DFT results

Q: What does hybrid DFT (HSE06) give for Sn4Cu2Ni (space group C2/m)?
A: The volume is 19 Å³/atom.

Task: estimate the PET-MAD-S 1.6 (machine-learned potential) result for InY3N2 (space group P63/mmc) (12 GPa).
Answer: volume 17 Å³/atom

Task: estimate the r²SCAN+D3(BJ) result for C10H10Cl4N2Pt (space group C2/m) (1 GPa).
Answer: volume 11 Å³/atom
Experiment gives C10H10Cl4N2Pt (C2/m) at ambient pressure a volume of 11.74 Å³/atom (173 K, diffraction).

Q: What does DFT (r2SCAN) give for Sr2Ca2PBiO (space group I4mm)?
A: The volume is 26 Å³/atom.

Task: estimate the DFT (PBEsol) result for Pd9Cr2Ti (space group P4/mmm).
Answer: volume 14 Å³/atom

Task: estimate the DFT (LDA) result for Cu3Sn (space group P63/mmc) (+2.4% biaxial strain in the (11-20) plane).
Answer: volume 14 Å³/atom
Measurements on unstrained Cu3Sn (Cmcm) find a volume of 14.29 Å³/atom (293 K, diffraction).

Q: What does hybrid DFT (HSE06) give for Ag3PSe4 (space group Pmn21) (remark: doubtful: this method may have relaxed the cell to another structure than the given one)?
A: The volume is 25 Å³/atom.

Q: What does DFT (PBEsol) give for BiPbRb (space group P63mc) (under biaxial strain of +3% in the (11-20) plane)?
A: The volume is 43 Å³/atom.

Task: estimate the DFT (PBEsol) result for barium hexafluoroiridate(IV) (space group R-3m) ([11-20] axis strained uniaxially by -3%).
Answer: volume 14 Å³/atom
Experimentally, unstrained BaIrF6 (R-3) has a volume of 14.38 Å³/atom (293 K, diffraction).

Task: estimate the LAK result for GaScYN3 (space group Imm2) (2.5 GPa).
Answer: volume 12 Å³/atom

Q: What does DFT (PBEsol) give for ZrPtGe (space group Pnma)?
A: The volume is 17 Å³/atom.
In the lab, it shows a volume of 16.91 Å³/atom (295 K, diffraction).

Task: estimate the PET-MAD-S 1.6 (machine-learned potential) result for Hg2Cd3Te5 (space group R3m).
Answer: volume 35 Å³/atom

Task: estimate the DFT (r2SCAN) result for Cd3SSe2 (space group P3m1) ([0001] axis strained uniaxially by +2.4%).
Answer: volume 28 Å³/atom

Task: estimate the PET-MAD-S 1.6 (machine-learned potential) result for SnHfO4 (space group P-4m2).
Answer: volume 11 Å³/atom

Task: estimate the BKS (force field) result for silicon(IV) oxide (space group I41/amd) ([100] axis strained uniaxially by +1%).
Answer: volume 21 Å³/atom
Experimentally, unstrained SiO2 (P3221) has a volume of 12.55 Å³/atom (diffraction).

Task: estimate the hybrid DFT (HSE06) result for Ag2Nb (space group Immm).
Answer: volume 17 Å³/atom

Q: What does EAM (force field) give for AgAu4 (space group I4/m)?
A: The volume is 17 Å³/atom.

Q: What does DFT (PBEsol) give for Sr3N2 (space group P-3m1)?
A: The volume is 24 Å³/atom.

Q: What does hybrid DFT (HSE06) give for TaVP2O10 (space group P4mm) (at 2 GPa)?
A: The volume is 11 Å³/atom.

Task: estimate the DFT (r2SCAN) result for Zr2NbB6 (space group R-3m).
Answer: volume 10 Å³/atom

Q: What does DFT (r2SCAN) give for Ga2B5N6P (space group R3m)?
A: The volume is 8 Å³/atom.

Q: What does DFT (PBEsol) give for GaInPAs (space group Pmm2)?
A: The volume is 24 Å³/atom.

Task: estimate the hybrid DFT (HSE06) result for Ag2BaSiS3Se (space group Cm).
Answer: volume 24 Å³/atom

Q: What does vdW-DF-cx give for BiIrTi6 (space group Pm-3) (3 GPa)?
A: The volume is 16 Å³/atom.

Task: estimate the DFT (PBEsol) result for TaNaF3 (space group Imma) (remark: doubtful: the cells may be in different spin or electronic states, so their differences needn't come from the stated change).
Answer: volume 12 Å³/atom

Q: What does DFT (LDA) give for Zn2Mg4STe5 (space group P3m1)?
A: The volume is 23 Å³/atom.

Task: estimate the DFT (r2SCAN) result for SrGeF (space group R-3m).
Answer: volume 21 Å³/atom

Task: estimate the r²SCAN+D3(BJ) result for C7H8O2S (space group P-1).
Answer: volume 9 Å³/atom
In the lab, it shows a volume of 10.32 Å³/atom (293 K, diffraction).

Task: estimate the PET-MAD-S 1.6+D3(BJ) (machine-learned potential) result for IrSeF (space group P3m1).
Answer: volume 17 Å³/atom

Q: What does MS-PBEl give for Mg4Au3Ga (space group R-3m)?
A: The volume is 18 Å³/atom.

Task: estimate the DFT (r2SCAN) result for delafossite copper aluminum dioxide (space group R-3m) ([0001] axis strained uniaxially by -1%).
Answer: volume 10 Å³/atom
Experimentally, unstrained CuAlO2 (R-3m) has a volume of 10.04 Å³/atom (diffraction).

Q: What does EAM (force field) give for Ti5AgCo4 (space group P4/mmm) (remark: doubtful: it relaxed to a cell whose proportions differ from the given one's by over 8%)?
A: The volume is 15 Å³/atom.